First-principles data

With HSE06 hybrid DFT, we obtain for CsCrP<sub>2</sub>TeS<sub>6</sub> (space group C2, No. 5) a theoretical direct gap E<sub>g</sub>^dir of 2.74 eV and a theoretical E<sub>gap</sub> with SO coupling of 2.62 eV. With HSE06 hybrid DFT, we obtain for LaPdBi (space group F-43m, No. 216) a theoretical direct gap E<sub>g</sub>^dir of 0.96 eV, a theoretical E<sub>gap</sub> with SO coupling of 0.24 eV and a theoretical minimum direct band gap with spin-orbit coupling of 0.76 eV. In the lab, LaPdBi (F-43m) shows a band gap of 0.05 eV (polycrystal, thermal activation of resistivity above room temperature). Calculations on C<sub>20</sub>H<sub>12</sub>Ag<sub>2</sub>O<sub>4</sub> (space group C2/c, No. 15) with r2SCAN+rVV10 yield a theoretical direct gap E<sub>g</sub>^dir of 2.67 eV. Calculations on Cs<sub>2</sub>H<sub>2</sub>SiP<sub>4</sub>O<sub>14</sub> (space group P-1, No. 2) with HSE06 hybrid DFT yield a theoretical direct gap E<sub>g</sub>^dir of 7.13 eV and a theoretical E<sub>gap</sub> with SO coupling of 7.13 eV.